DFT results

(010)-oriented GeSi3 surface [Pmn21], 7.8 Å layer with hydrogen surface passivation by GGA-PBEsol -> distance between the film's outermost nuclei other than H 5.743 Å, shortest distance between two atoms other than H 2.345 Å
(100)-oriented PtNi2 surface [Immm], t_film = 5.3 Å by GGA-PBE -> net magnetic moment 0.65 μB/atom
(10-10)-oriented CuAl3 surface [P-3m1], t_film = 9.7 Å by GGA-PBEsol -> work function 4.11 eV
Zr2VZn3 [R-3m] by PET-OMat-S (machine-learned potential) -> formation energy -0.16 eV/atom
CdI2-type hafnium(IV) sulfide, neutral hafnium self-interstitial, 27-site supercell, μ_Hf at the Hf-rich limit by PBE+D3(BJ) -> formation energy -1.40 eV
(010)-oriented monoclinic KO3Cl surface [P21/m], t_film = 5.6 Å by PBE0@PBE -> calculated band gap 7.68 eV; vs experimental value: bulk KO3Cl (P21/m): band gap 8.0 eV (reflection and photoemission yield spectra)
W2Mo2S5Te3 [Cm] by PET-OMat-S+D3(BJ) (machine-learned potential) -> volume 20.9 Å³/atom
Ba3Zr2TiO9 [P-3m1] by LDA -> calculated band gap 2.40 eV
Ca3In2As4 [Pnnm], neutral indium antisite on the arsenic site (6-fold site), relative to the pure elements, supercell of 36 atoms by PET-OMat-S (machine-learned potential) -> formation energy 2.19 eV
RhPt [R-3m], (11-20) surface, 9.5 Å film by RPBE -> density of states within about 0.2 eV of the Fermi level 1.798 states/eV per atom
PbBrI [P3m1] by LDA -> volume 35.7 Å³/atom
HfSiO4 (hafnium(IV) silicate) [I41/amd], (110) facet, t_film = 4.7 Å by HSE06@PBE -> calculated smallest direct gap 5.812 eV
(0001)-oriented Hf3Sb surface [P63/mmc], t_film = 5.1 Å by GGA-PBEsol -> density of states within about 0.2 eV of the Fermi level 1.132 states/eV per atom
α-cristobalite SiO2 [P41212], (001) surface, 5.3 Å film by HSE06@PBE -> ionization energy 9.45 eV; vs experimental value: SiO2 (amorphous): ionisation energy 9.4 eV
Mo2S3Se [P3m1], neutral sulfur-site vacancy (site 3 of 3), 24-atom simulation cell by PBE+D3(BJ) -> mean outward shift of the defect site's first shell of neighbours -0.024 Å, largest shift of a host atom 0.037 Å
(010)-oriented MnRuP2 surface [Pmc21], t_film = 18.3 Å by GGA-PBE -> mean distance to the nearest neighbour 2.260 Å, distance between the film's outermost nuclei 17.27 Å, shortest distance between two atoms 2.236 Å